DFT results

compound & symmetry & system & method & remark & result & experiment \\
\hline
Mg$_2$Pt & P6$_2$22, No. 180 & -2% (10-10) biaxial strain & r²SCAN & - & lattice constant c 12.90 Å; mass density 7.404 g/cm³; mean distance to the closest neighbouring atom 2.686 Å; shortest Mg nearest-neighbour distance 2.646 Å; first-shell Mg bond distance (max.) 3.574 Å; out-of-plane strain ε$_⊥$ for the (10-10) orientation 1.512 % & - \\
BiFe$_2$O$_6$Ti & R3, No. 146 & -0.75% uniaxial deformation along [11-20] & GGA-PBE & doubtful: the cells may differ in a second way, such as a distortion that only some of them made, so their differences needn't come from the stated change & lattice constant c 14.46 Å; mass density 6.532 g/cm³; mean distance to the closest neighbouring atom 1.979 Å; shortest O nearest-neighbour distance 1.903 Å; first-shell O bond distance (max.) 2.303 Å; average lateral strain 0.446 % & - \\
Al$_2$GaN$_4$Sc & P4mm, No. 99 & -2% uniaxial deformation along [100] & GGA-PBE & - & lattice constant c 8.505 Å; mass density 4.881 g/cm³; mean distance to the closest neighbouring atom 2.031 Å; shortest Ga nearest-neighbour distance 2.060 Å; first-shell Ga bond distance (max.) 2.342 Å; average lateral strain 0.395 % & - \\
GeHf$_2$O$_8$Si & I-4, No. 82 & +1.2% (110) biaxial strain & GGA-PBEsol & - & lattice constant c 10.53 Å; mass density 8.069 g/cm³; mean distance to the closest neighbouring atom 1.788 Å; shortest Ge nearest-neighbour distance 1.775 Å; first-shell Ge bond distance (max.) 1.779 Å; out-of-plane strain ε$_⊥$ for the (110) orientation -0.954 % & - \\
As$_3$Mn$_4$Na$_4$P & P4mm, No. 99 & +0.8% (100) biaxial strain & GGA-PBEsol & - & lattice constant c 14.06 Å; mass density 4.183 g/cm³; mean distance to the closest neighbouring atom 2.634 Å; shortest Na nearest-neighbour distance 3.021 Å; first-shell Na bond distance (max.) 3.519 Å; out-of-plane strain ε$_⊥$ for the (100) orientation -0.328 % & - \\
In$_2$Zn$_3$ & R-3m, No. 166 & - & GGA-PBE & doubtful & lattice constant c 20.57 Å & - \\
ordered Ba$_{0.8}$Ca$_{0.2}$O & I4/mmm, No. 139 & +0.8% (100) biaxial strain & GGA-PBE & - & lattice constant c 27.73 Å; mass density 5.279 g/cm³; mean distance to the closest neighbouring atom 2.576 Å; shortest Ba nearest-neighbour distance 2.562 Å; first-shell Ba bond distance (max.) 3.133 Å; out-of-plane strain ε$_⊥$ for the (100) orientation -0.521 % & - \\
AuPSSe & R3m, No. 160 & under 3 GPa & GGA-PBEsol & doubtful & lattice constant c 22.41 Å; mean distance to the closest neighbouring atom 2.337 Å & - \\
O$_2$Si & I4$_1$/amd, No. 141 & -1.6% uniaxial deformation along [100] & GGA-PBE & - & lattice constant c 8.585 Å; mass density 3.793 g/cm³; mean distance to the closest neighbouring atom 1.772 Å; shortest Si nearest-neighbour distance 1.771 Å; first-shell Si bond distance (max.) 1.803 Å; average lateral strain 0.409 % & unstrained O2Si (amorphous, fused quartz): density = 2200 kg/m³ (298 K) \\
AuCrS2 & P-3m1 & - & GGA-PBE & doubtful & lattice constant c 6.144 Å & - \\
Cd$_2$Hg$_2$S$_3$Se & P3m1, No. 156 & -1% (10-10) biaxial strain & GGA-PBE & - & lattice constant c 13.77 Å; mass density 6.128 g/cm³; mean distance to the closest neighbouring atom 2.584 Å; shortest Hg nearest-neighbour distance 2.592 Å; first-shell Hg bond distance (max.) 2.701 Å; out-of-plane strain ε$_⊥$ for the (10-10) orientation 1.094 % & - \\
AgCsF$_3$ & I4/mcm, No. 140 & -2.4% (100) biaxial strain & r²SCAN & - & lattice constant c 8.519 Å; mass density 5.779 g/cm³; mean distance to the closest neighbouring atom 2.306 Å; shortest Ag nearest-neighbour distance 2.104 Å; first-shell Ag bond distance (max.) 2.130 Å; out-of-plane strain ε$_⊥$ for the (100) orientation 2.837 % & unstrained AgCsF3 (I4/mcm): a = 6.489, c = 8.52 Å (powder, X-ray diffraction) \\
INaO$_4$ & I4$_1$/a, No. 88 & +1.2% uniaxial deformation along [110] & LDA & - & lattice constant c 11.32 Å; mass density 4.597 g/cm³; mean distance to the closest neighbouring atom 1.888 Å; shortest I nearest-neighbour distance 1.782 Å; first-shell I bond distance (max.) 1.784 Å; average lateral strain -0.328 % & unstrained INaO4 (scheelite, I41/a): a = 5.34, c = 11.956 Å (303 K, X-ray powder diffraction); unstrained INaO4 (tetragonal, I41/a): density = 4174 kg/m³, or 4.174 g/cm³ (298 K) \\
Nd$_2$O$_2$Sb & I4/mmm, No. 139 & +1% (110) biaxial strain & GGA-PBE & - & lattice constant c 13.85 Å & unstrained Nd2O2Sb (I4/mmm): c = 13.555 Å (single crystal, 293 K, single-crystal X-ray diffraction) \\
Ge$_6$Ta$_3$V$_7$ & P-62m, No. 189 & +1.5% (10-10) biaxial strain & GGA-PBEsol & - & lattice constant c 5.001 Å; mass density 9.443 g/cm³; mean distance to the closest neighbouring atom 2.514 Å; shortest Ta nearest-neighbour distance 2.585 Å; first-shell Ta bond distance (max.) 3.258 Å; out-of-plane strain ε$_⊥$ for the (10-10) orientation -0.934 % & - \\
BiSb$_5$Tl$_6$ & P-4m2, No. 115 & -3% uniaxial deformation along [100] & GGA-PBE & - & lattice constant c 20.82 Å; mass density 7.167 g/cm³; mean distance to the closest neighbouring atom 2.940 Å; shortest Tl nearest-neighbour distance 2.930 Å; first-shell Tl bond distance (max.) 3.010 Å; average lateral strain 1.031 % & - \\